Ni12AlAgCu2 in P-1 (-1.5% equibiaxial strain in (010)) was studied in r²SCAN, where its volume equals 11 A^3/atom.
Within Stillinger-Weber (force field), Cd3HgTe4 in Fmm2 is found to have a volume of 34 A^3/atom.
Ti5In4 in I4/mmm was studied in MACE-MPA-0 (machine-learned potential), where its volume equals 19 A^3/atom.
Sc6TeSe4 in C2/m was studied in HISS, where its volume equals 22 A^3/atom.
Within GGA-PBEsol, KCN5O2 in Cc (-1% biaxial strain in the (001) plane) is found to have a volume of 14 A^3/atom.
Within r²SCAN, Mg2AlNbO6 in Fm-3m is found to have a volume of 11 A^3/atom.
Within PBEsol+D3(BJ)+U, SrZnGe2O6 in R-3 is found to have a volume of 13 A^3/atom.
SrSnZr2O6 in R3 (at 16 gigapascals) was studied in r²SCAN, where its volume equals 13 A^3/atom.
Cu3LaAs2 in P-3m1 was studied in PET-MAD-S 1.6 (machine-learned potential), where its volume equals 17 A^3/atom.
CsLiCdSe2 in Cm was studied in r²SCAN, where its volume equals 29 A^3/atom.
Within TPSS, W2FeB2 in P4/mbm (+0.5% axial strain in the [001] direction) is found to have a volume of 10 A^3/atom.
Na3SF in Pm-3m was studied in HSE, where its volume equals 17 A^3/atom.
C13H6F4O4Te in P212121 was studied in vdW-DF3-opt1, where its volume equals 11 A^3/atom.
Cd4Hg3S6Se in R3m was studied in HSE, where its volume equals 26 A^3/atom.
Within HSE, AlB2N2P in P3m1 (at 2 gigapascals) is found to have a volume of 9 A^3/atom.
Within HSE, rock-salt cadmium telluride in Fm-3m (+0.75% equibiaxial strain in (111)) is found to have a volume of 28 A^3/atom. In the lab, unstrained CdTe (F-43m) shows a volume of 34.01 Å³/atom (diffraction).
Within MACE-MPA-0 (machine-learned potential), thoreaulite (Ta2SnO6) (at 10 gigapascals) is found to have a volume of 12 A^3/atom. In experiments on Ta2SnO6 (Cc) at ambient pressure, the volume is 12.85 Å³/atom (diffraction).
Within PET-OMAD-S (machine-learned potential), MgZn3Se4 in Cm (Cm order with 46% unlike pairs) is found to have a volume of 23 A^3/atom.
Within r²SCAN, Rb2Cu2TiS4 in P42/mcm (-0.5% equibiaxial strain in (001)) is found to have a volume of 23 A^3/atom. Experimentally, unstrained Rb2Cu2TiS4 (P42/mcm) has a volume of 22.95 Å³/atom (153 K, diffraction).
Within r²SCAN, RbMgP in P4/nmm is found to have a volume of 27 A^3/atom.
Within GGA-PBEsol, BaVSbO6 in P312 is found to have a volume of 15 A^3/atom.
Within rVV10, Sn6H16O4P2 in P-1 (+1.5% equibiaxial strain in (100)) (remark: doubtful: it relaxed to a cell whose proportions differ from the given one's by over 8%) is found to have a volume of 15 A^3/atom.
Within GGA-PBEsol, NbFe2 in Fd-3m (no spin) is found to have a volume of 12 A^3/atom.
Within r2SCAN+D3(BJ)-ATM, CO2 (carbon dioxide) in Pbcn is found to have a volume of 14 A^3/atom. When CO2 (Pa-3) is measured, the volume is 14.82 Å³/atom (150 K, diffraction).
RuBi4Cl2 in I4/m was studied in HSE06+D3, where its volume equals 30 A^3/atom.
Within r²SCAN, Si5C in P2/m (-2.25% equibiaxial strain in (001)) is found to have a volume of 16 A^3/atom.
Within SevenNet-0+D3(BJ) (machine-learned potential), Ga8TeSe4S3 in P3m1 is found to have a volume of 24 A^3/atom.
Y3NiCd2 in P-3m1 was studied in GGA-PBEsol, where its volume equals 23 A^3/atom.
Within GGA-PBEsol, RbLiWO4 in P63 is found to have a volume of 18 A^3/atom.
Within HSE06+D3(BJ), WSSe in R3m is found to have a volume of 18 A^3/atom.
Within CHGNet 0.3.0 (machine-learned potential), CdGd3O in R-3m (-2% axial strain in the [0001] direction) is found to have a volume of 24 A^3/atom.
CTe2 in Pbcn was studied in r2SCAN+D3(BJ), where its volume equals 35 A^3/atom.